With HSE06 hybrid DFT, we obtain for orthorhombic NiMo [Pmma] (using the MoPt cell parameters) a softest optical mode frequency at q = 0 (negative if unstable) of -37.29 1/cm.
Calculations on CuAgHgSiTe4 [I-4] with HSE06 hybrid DFT yield a formation energy per atom of -0.22 eV/atom.
With MACE-MPA-0 (machine-learned potential), we obtain for tetragonal Zn<sub>3</sub>ZrSc<sub>2</sub> [P4/mmm] a formation energy per atom of -0.34 eV/atom.
With r2SCAN meta-GGA, we obtain for orthorhombic Pd<sub>2</sub>B [Pnnm] (+1% axial strain in the [001] direction) a cell parameter a of 4.698 Å, a cell length b of 5.115 Å, a unit cell dimension c of 3.178 Å, a calculated density of 9.726 g/cm³, an avg. NN distance r<sub>NN</sub> of 2.116 Å and a minimum distance from Pd to its nearest neighbors of 2.116 Å. Measurements on Pd2B (Pnnm) find a = 4.692, b = 5.127, c = 3.11 Å (diffraction, on the paper's own axes). Measurements on unstrained Pd2B (orthorhombic, Pnnm) find a density of 9.93 g/cm³ (theoretical density).
Calculations on Ti2Ge [Fmmm] with HSE06 hybrid DFT yield an average volume per atom of 16.0 Å^3/atom.
With BEEF-vdW, we obtain for trigonal Zr<sub>3</sub>Se<sub>4</sub>Te<sub>2</sub> [P-3m1] (using the Sn<sub>3</sub>Se<sub>4</sub>Te<sub>2</sub> cell parameters) (remark: doubtful: the gap is so narrow that the bands may be crossed or inverted) a calculated bandgap energy of 0.06 eV.
Calculations on hexagonal AlZr<sub>2</sub> [P-62m] with r²SCAN+rVV10 yield an average volume per atom of 21.0 Å^3/atom.
With vdW-DF2, we obtain for tetragonal CdGeSe<sub>2</sub> [P4/mmm] a Debye temperature (elastic) of 250.1 K.
Calculations on tetragonal Au<sub>4</sub>Si [I-42m] with DFT-LDA yield an average volume per atom of 17.3 Å^3/atom.
With r2SCAN meta-GGA, we obtain for cubic Pt<sub>3</sub>V [Pm-3m] an average volume per atom of 14.8 Å^3/atom. In experiments on it, the volume is 14.49 Å³/atom (diffraction).
With MACE-MPA-0 (machine-learned potential), we obtain for trigonal Co<sub>2</sub>ZrLaGe<sub>2</sub> [P-3m1] a softest optical mode frequency at q = 0 (negative if unstable) of 91.53 1/cm.
Calculations on ferroelectric orthorhombic hafnium dioxide (+1% axial strain in the [100] direction) with GGA-PBEsol yield a softest optical mode frequency at q = 0 (negative if unstable) of 119.3 1/cm, a mean κ<sub>lat</sub> (T = 300 K) of 10.29 W m⁻¹ K⁻¹ and an isotropic average of the lattice thermal conductivity tensor at 300 K in the absence of isotopic disorder of 10.32 W m⁻¹ K⁻¹. As measured, unstrained HfO2 (phase not stated) has a thermal conductivity of 1.14 W/(m K) (298 to 698 K).